Simulation summary

- monoclinic Na5AuBr4 in C2/m, No. 12: hybrid DFT (HSE06) calculated band-gap energy 3.4 eV
- cubic Hf6Zr2N (111) in Fm-3m, No. 225, 20.6 Å thick: r2SCAN+SOC calculated band-gap energy 0.0 eV
- monoclinic SnSeO5 in C2/c, No. 15: DFT-PBEsol calculated band-gap energy 1.8 eV
- orthorhombic InGa2Sb3 in Cmc21, No. 36: hybrid DFT (HSE06) calculated band-gap energy 0.4 eV
- rhombohedral MgLu2TiO6 (11-20) in R-3, No. 148, 5.4 Å thick: hybrid DFT (HSE06) calculated band-gap energy 5.0 eV
- orthorhombic SrInSn4 (010) in Immm, No. 71, 14.0 Å thick: hybrid DFT (HSE06) calculated band-gap energy 0.0 eV
- Li2TeS3 in P21/c, (010) surface, 5.7 Å film: TASK calculated band-gap energy 1.9 eV [lab value: bulk Li2TeS3 (P21/c): band gap 1.95 eV (powder, diffuse reflectance)]
- CaZn2AlSi in I-4m2, (100) surface, 6.0 Å film: hybrid DFT (HSE06) calculated band-gap energy 0.0 eV
- rhombohedral BaZrP2 (11-20) in R-3m, No. 166, 3.9 Å thick: hybrid DFT (HSE06) calculated band-gap energy 1.7 eV
- hexagonal AuZn5 (10-10) in P-62m, No. 189, 16.5 Å thick: HSE03 calculated band-gap energy 0.0 eV
- Zr3Ru2NiGa3 in P-62m, (10-10) surface, 6.1 Å film: hybrid DFT (HSE06) calculated band-gap energy 0.0 eV
- monoclinic ordered Ba2IrAl0.5Ga0.5 in Pm, No. 6: DFT (r2SCAN) calculated band-gap energy 0.0 eV
- inverse trirutile Cr2WO6 in P42/mnm, (100) surface, 4.6 Å film: hybrid DFT (HSE06) (remark: not the ground state) calculated band-gap energy 2.4 eV
- Hf2TiSiC4 in P3m1, (11-20) surface, 6.8 Å film: hybrid DFT (HSE06) calculated band-gap energy 1.4 eV
- Sb5Se8 in F-43m, (001) surface, 5.8 Å film: DFT-PBEsol calculated band-gap energy 0.0 eV
- orthorhombic CaPtH4 (100) in Immm, No. 71, 9.6 Å thick: hybrid DFT (HSE06) calculated band-gap energy 2.4 eV
- tetragonal MnGe4Se5 in I4, No. 79: hybrid DFT (HSE06) calculated band-gap energy 0.6 eV
- orthorhombic Pt5Ag (010) in Cmmm, No. 65, 11.8 Å thick: DFT-PBEsol calculated band-gap energy 0.0 eV
- orthorhombic Cs2Se (010) in Fdd2, No. 43, 9.6 Å thick: HISS calculated band-gap energy 2.5 eV
- tetragonal V5WRu4 (110) in P4/mmm, No. 123, 4.2 Å thick: DFT-PBEsol calculated band-gap energy 0.0 eV
- rhombohedral KZn4Bi3 in R-3m, No. 166: hybrid DFT (HSE06) calculated band-gap energy 0.0 eV
- orthorhombic AgRh3NiPt4 in Fmm2, No. 42: DFT (r2SCAN) calculated band-gap energy 0.0 eV
- monoclinic Bi4S3O3 in Cc, No. 9: DFT-PBEsol calculated band-gap energy 1.2 eV
- BeO in P63/m, (0001) surface, 8.3 Å film: hybrid DFT (HSE06) calculated band-gap energy 7.5 eV [lab value: bulk BeO (P63mc): band gap 10.4 eV]
- monoclinic Fe2Pt2Ni7 in C2/m, No. 12: DFT (r2SCAN) calculated band-gap energy 0.0 eV
- hexagonal ordered Ta0.5Nb0.5N (10-10) in P-62m, No. 189, 10.3 Å thick: HSE12 calculated band-gap energy 0.0 eV
- tetragonal Ni2Si (100) in P4/nmm, No. 129, 5.1 Å thick: hybrid DFT (HSE06) calculated band-gap energy 0.0 eV [lab value: bulk Ni2Si (Pnma): band gap 0 eV (metallic, no gap)]
- monoclinic Rb4NiO4 in C2/m, No. 12: hybrid DFT (HSE06) calculated band-gap energy 1.6 eV
- monoclinic Zr3PdNi3P4 in Pm, No. 6: hybrid DFT (HSE06) calculated band-gap energy 0.0 eV
- monoclinic CuAgSnS2Se in P21, No. 4: revTPSS calculated band-gap energy 0.0 eV
- trigonal ordered Ba0.5Sr0.5CuSi (11-20) in P-3m1, No. 164, 8.2 Å thick: SG4 calculated band-gap energy 0.0 eV
- orthorhombic LaIrZn in Imma, No. 74: DFT (r2SCAN) calculated band-gap energy 0.0 eV